First-principles data

formula; space group; system; functional; remark; result; experiment
Fe2CoPt; Cmcm; [010]–[100] shear strain: +4.5%; DFT-r2SCAN; -; calculated band gap 0.00 eV; -
ordered Cd0.75Zn0.25S; Cm; +1.2% uniaxial strain parallel to [100]; DFT-r2SCAN; -; mean electron mass 0.16 electron masses; -
SiV2MoO10; -; sheet, +0.75% uniaxial strain in its plane, at right angles to a shortest lattice vector; DFT-PBEsol; -; "mean distance to the nearest neighbour 1.668 Å; height between the outermost atoms 6.005 Å; shortest distance from Si to its first shell of neighbours 1.658 Å; longest distance from Si to its first shell of neighbours 1.659 Å; transverse strain in the plane 0.095 %"; -
TiPtSi; F-43m; -; DFT-PBEsol; -; calculated band gap 0.90 eV; -
MgPbSSe; R3m; -; DFT-PBE; -; "elastic constant C13 39.47 GPa; elastic constant C33 95.77 GPa; elastic constant C44 35.66 GPa; Poisson's ratio (Hill average) 0.276; longitudinal speed of sound in a polycrystal 4.020 km/s; transverse speed of sound in a polycrystal 2.236 km/s"; -
Ga4TeSe2S; P3m1; P3m1 atomic arrangement with 25% mixed pairs; PBE0@PBE; -; calculated band gap 1.94 eV; -
CoPtNi2Si4; Pm; -; WC; -; density of states within about 0.2 eV of the Fermi level 0.295 states/eV per atom; -
CaAl2TiO6; P4/mmm; -; DFT-PBEsol; -; mean electron mass 0.85 electron masses; -
BaTiO3; Amm2; +2.4% biaxial strain in the (001) plane, other dimensions held; DFT-PBEsol; -; "mean distance to the nearest neighbour 2.070 Å; shortest distance from O to its first shell of neighbours 1.852 Å; longest distance from O to its first shell of neighbours 2.037 Å"; -
Hg6S5Te; P3m1; -; DFT-PBEsol; -; volume 26.9 Å³ per atom; -
ZnVO3; Cmcm; -; DFT-PBEsol; -; largest spin moment on one atom 0.994 μB; -
LaMn2NbO6; Pc; -; PBE+U; -; net moment 0.00 μB per atom; -
LuFe2; Fd-3m; -; DFT (LDA); -; net moment 0.86 μB per atom; saturation moment per atom = 1 μB (upper end of the range 2.85-3.00 quoted from two earlier measurements)
Au2AgInSn4; P2/m; -; PET-OMat-S (machine-learned potential); -; bulk modulus 49 GPa; -
SnPb2S3; I4/mmm; -; DFT-PBE; -; energy of formation -0.49 eV per atom; -
m-HfO2; -; -; WC; doubtful: it includes the strain energy of another functional's geometry; energy relative to the fluorite structure -69.45 meV/atom; -